{"formula": "CaMgAsI", "sg": "Pmm2, no. 25", "case": "+3% biaxial strain in (001), no Poisson relaxation", "xc": "PBEsol", "remark": "without LO-TO splitting", "highest-frequency Γ mode without LO–TO splitting [cm^-1]": 309}
{"formula": "CoWP", "sg": "Pnma", "case": "at 6 GPa", "xc": "r²SCAN", "near-Fermi-level density of states (DOS, window half-width ≈ 0.4 eV) [states/eV per atom]": 0.545}
{"formula": "alpha-W2C", "sg": "P-3m1, no. 164", "case": "+1.6% biaxial strain in (0001), no Poisson relaxation", "xc": "MACE-MPA-0 (machine-learned potential)", "strain-induced change in total energy [meV/atom]": 12.81, "mean in-plane stress (negative in compression) [GPa]": 9.972}
{"formula": "GeO2", "sg": "I-4m2, no. 119", "xc": "PBEsol+D3(BJ)", "harmonic mean of the directional hole effective masses [m₀]": 4.410}
{"formula": "CoO", "sg": "I-4m2, no. 119", "case": "+3.6% shear, axes [110] and [001]", "xc": "LDA+U", "net magnetic moment μ [μB per atom]": 0.00}
{"formula": "TaS2", "case": "sheet, +4% biaxial strain in its plane", "xc": "PBEsol", "near-Fermi-level density of states (DOS, window half-width ≈ 0.2 eV) [states/eV per atom]": 0.812, "strain-induced change in total energy [meV/atom]": 46.44, "mean normal membrane stress (tension positive) [N/m]": 5.658}
{"formula": "K2SeBr6", "sg": "Fm-3m, no. 225", "case": "ε_biax = +0.75% in the (001) plane", "xc": "PBE", "calculated band gap [eV]": 1.53}
{"formula": "ScInO3", "sg": "R3c, no. 161", "xc": "PBEsol", "a [Å]": 5.400, "c [Å]": 14.41, "volumetric mass density [g cm⁻³]": 5.689, "average nearest-neighbor distance [Å]": 2.072, "smallest first-neighbour distance of scandium [Å]": 2.059, "maximum first-shell bond length around scandium [Å]": 2.187}
{"formula": "BVSi2", "sg": "R3m", "xc": "r2SCAN+rVV10", "near-Fermi-level density of states (DOS, window half-width ≈ 0.2 eV) [states/eV per atom]": 0.418, "average Fermi velocity [10⁵ m/s]": 4.951}
{"formula": "Ba2ScTaO6", "sg": "Amm2, no. 38", "case": "under uniaxial strain of +0.5% in the [010] direction", "xc": "r²SCAN", "calculated Eg (direct) [eV]": 2.154, "experimental value": "unstrained Ba2ScTaO6 (Fm-3m): band gap 4.66 eV (powder, diffuse reflectance)"}
{"formula": "Al6N5As", "sg": "P3m1, no. 156", "xc": "PBEsol", "E_f [eV per atom]": -1.16}
{"formula": "GeS2", "case": "sheet", "xc": "PBE+SOC", "calculated Eg (direct) [eV]": 1.738}
{"formula": "NbMo", "sg": "Cmmm, no. 65", "xc": "PET-MAD-S 1.6 (machine-learned potential)", "GH [GPa]": 56.14, "isotropic Young's modulus in the Voigt–Reuss–Hill (VRH) scheme [GPa]": 149.2, "VRH Poisson's ratio": 0.329, "speed of sound (longitudinal, polycrystalline) [km s⁻¹]": 4.857, "transverse wave speed cT in a polycrystalline solid [km s⁻¹]": 2.454, "Debye temperature from elastic constants [K]": 319.7, "experimental value": "Nb0.5Mo0.5 (alloy, bcc, Im-3m): Debye temperature 380 K (calorimetric)"}
{"formula": "GaS", "sg": "R3m, no. 160", "case": "uniaxial strain ∥ [0001]: +3.6%, transverse dimensions constant", "xc": "PBE0@PBE", "calculated Eg (direct) [eV]": 3.394, "experimental value": "unstrained GaS (P63/mmc): smallest direct gap 2.83 eV (single crystal, 298 K, E0 reflection peak at zone centre, possibly excitonic, same for both polarizations)"}
{"formula": "InSc3O6", "sg": "R3, no. 146", "case": "ε_biax = +2% in the (0001) plane", "xc": "PBE", "a [Å]": 5.526, "c [Å]": 14.25, "volumetric mass density [g cm⁻³]": 4.569, "average nearest-neighbor distance [Å]": 2.112, "smallest first-neighbour distance of scandium [Å]": 2.104, "maximum first-shell bond length around scandium [Å]": 2.235}
{"formula": "LiTiO2", "sg": "R-3m, no. 166", "case": "in the LiAlO2 lattice", "xc": "r²SCAN", "near-Fermi-level density of states (DOS, window half-width ≈ 0.2 eV) [states/eV per atom]": 0.340, "average Fermi velocity [10⁵ m/s]": 4.420}